DFT results

compound, symmetry, observed, method, ΔEf [eV/atom]
TlY3O6, Ia-3, -, HSE06, -2.91
W2TiO8, "C2/c, #15", -, HSE06, -2.28
Zn4MgTe5, "P3m1, #156", -, r²SCAN+rVV10, -0.62
OsNb5, "Cmmm, #65", -, r2SCAN, -0.22
CaCu2Si2, I4/mmm, -, r2SCAN, -0.43
RhZr15Si16, "C2, #5", -, r2SCAN, -0.91
PtY2Se, "Cmcm, #63", -, optB86b-vdW, -1.57
Hf5Ga3, P63/mcm, "formation enthalpy -363.2 kJ/mol (298 K, direct synthesis calorimetry)", r2SCAN, -0.52